Calculated properties

Formula	Space group	Case	Method	Remark	Result	observed
Bi2YAlO6	P4/mmm	-	CHGNet 0.3.0 (machine-learned potential)	without LO-TO splitting	highest optical phonon frequency at Γ 807 cm^-1	-
Ga3AlN4	Cmmm, No. 65	-	GGA-PBE	doubtful	reciprocal of the direction-averaged inverse hole effective mass 0.704 m_e	-
In3GaP4	R3m, No. 160	+2% uniaxial deformation along [0001], cell otherwise fixed	GGA-PBE	-	average nearest-neighbor distance ⟨d_NN⟩ 2.519 Å; minimum first-shell coordination distance d_min of Ga 2.412 Å; longest Ga bond length in the first coordination shell 2.502 Å	-
CdHgTe2	P-4m2, No. 115	-	DFT-LDA	-	bulk modulus K 47 GPa	-
FeSbAs	Pmn21, No. 31	(001) biaxial strain, ε = +1%	GGA-PBE	-	cell volume per atom 18 Å³/atom	-
Sr2NbTiO6	P4/mmm, No. 123	(001) biaxial strain, ε = +0.5%	GGA-PBEsol	-	cell volume per atom 13 Å³/atom	-
CoAuSn8	C222, No. 21	-3% uniaxial deformation along [100], cell otherwise fixed	GGA-PBE	-	density of states within about 0.2 eV of the Fermi energy 0.431 states/eV per atom; strain energy E_s 7.767 meV per atom; stress along the uniaxial loading direction (positive for tension) -3.457 GPa	-
MoSSe	P-6m2, No. 187	+1.8% shear, axes [1-100] and [11-20]	HSE06@PBE	-	calculated E_gap 1.2 eV	MoSSe (P3m1): optical gap 1.78 eV (film, 1 layer, 0 K, photoluminescence of the neutral exciton)
MnP-type WP	Pnma	+2.25% biaxial strain in the (001) plane	GGA-PBE	-	density of states within about 0.2 eV of the Fermi energy 0.455 states/eV per atom; strain energy E_s 13.06 meV per atom; average in-plane stress (tensile positive) 6.138 GPa	-
cubic perovskite BaTiO3	-	-	r2SCAN meta-GGA	-	cell volume per atom 13 Å³/atom	volume 12.89 Å³/atom (diffraction)
GaB5N6	P-62m, No. 189	-	rev-vdW-DF2	-	cell volume per atom 10 Å³/atom	-
macedonite (PbTiO3)	-	(001) biaxial strain, ε = +1.6%	GGA-PBEsol	-	relative change in the (001) interplanar spacing -3.403 %	-
Sn4SeTe3	R-3m, No. 166	-	DFT-LDA	-	formation energy from the elements -0.3 eV/atom	-
BiVO4	Cmmm, No. 65	-	MACE-MPA-0 (machine-learned potential)	doubtful: it relaxed to a cell whose proportions differ from the given one's by over 8%	cell volume per atom 13 Å³/atom	BiVO4 (Pbcn): volume 13.51 Å³/atom (diffraction)
MnCl2	C2/m, No. 12	+1.5% shear, axes [100] and [010]	rev-vdW-DF2	-	magnetic moment 0.0 Bohr magnetons per atom	-
ZrReS2Te2	P-6m2, No. 187	under 0.5 GPa pressure	r2SCAN+D3(BJ)	-	cell volume per atom 23 Å³/atom	-
Zn8S2Se3Te3	Pm	-4.5% biaxial strain in the (001) plane	GGA-PBE	doubtful: the gap is so narrow that the bands may be inverted	reciprocal of the direction-averaged inverse hole effective mass 0.209 m_e	-
ZrTiSi2	Pmc21, No. 26	+2% [001] uniaxial strain	r2SCAN meta-GGA	-	longest Ti bond length in the first coordination shell 2.855 Å; average transverse strain -0.525 %	-
InBSb2	R3m, No. 160	-	DFT-LDA	-	formation energy from the elements 0.4 eV/atom	-
EuCdO2	P6322, No. 182	-	PBE+U	-	maximum local spin moment 6.690 μB	-
Cu2IrGa	Fm-3m, No. 225	under 20 GPa pressure	GGA-PBE	-	density of states within about 0.2 eV of the Fermi energy 0.412 states/eV per atom; mean magnitude of the group velocity on the Fermi surface 7.249 10⁵ m/s	-
Zn3InAlO6	R3m, No. 160	(0001) biaxial strain, ε = +2%	GGA-PBE	-	strain energy E_s 6.843 meV per atom; average in-plane stress (tensile positive) 4.516 GPa	-
Al2TaNbO8	Cm, No. 8	(001) biaxial strain, ε = -2%	GGA-PBE	-	strain energy E_s 8.159 meV per atom; average in-plane stress (tensile positive) -5.030 GPa	-
PdInSn2	P-3m1, No. 164	-	TPSS	-	cell volume per atom 24 Å³/atom	-